Calculated properties

Formula & Symmetry & Case & Functional & Cell volume per atom [Å^3/atom] & observed \\
\hline
K3NaCrCl6 & No. 166 & at 8 GPa & MACE-MPA-0 (machine-learned potential) & 22.3 & - \\
GeBi2Te4 & I-4m2 & - & GFN1-xTB (tight binding) & 29.2 & GeBi2Te4 (R-3m): volume = 29.61 Å³/atom (diffraction) \\
NbTaRuCo5 & No. 25 & - & PET-MAD-S 1.6 (machine-learned potential) & 12.2 & - \\
Ti3MoRuCo & P4mm & +0.5% biaxial strain in the (001) plane & GGA-PBE & 14.7 & - \\
SrHfSi3O9 & P-6c2 & - & MACE-MPA-0 (machine-learned potential) & 14.0 & - \\
AgAuCd2Bi2 & R3m & - & SevenNet-l3i5 (machine-learned potential) & 26.2 & - \\
ZrMoN2 & No. 187 & -0.75% biaxial strain in the (0001) plane & GGA-PBEsol & 10.7 & - \\
zirconium titanate (ZrTiO4) & No. 119 & - & PBE+U & 13.3 & - \\
Cd3SSe2 & R3 & +2% biaxial strain in the (0001) plane & r2SCAN meta-GGA & 28.3 & - \\
CrB-type YSi & Cmcm & +1.2% biaxial strain in the (100) plane & GGA-PBE & 22.0 & - \\
CdSSe4 & Pmn21 & - & rev-vdW-DF2 & 31.7 & - \\
Sn2GeSi & Pmm2 & -1.5% uniaxial strain along [100] & GFN1-xTB (tight binding) & 27.5 & - \\